formula & symmetry & theory & result & measured \\
\hline
zirconium(IV) sulfide & C2/m & DFT-r2SCAN & compression modulus 51 GPa & ZrS2 (P-3m1): bulk modulus = 32.7 GPa (powder, synchrotron XRD without pressure medium) \\
BaNiAs & P-6m2 & DFT-PBEsol & elastic-constant Debye temperature T_D 251.5 K & - \\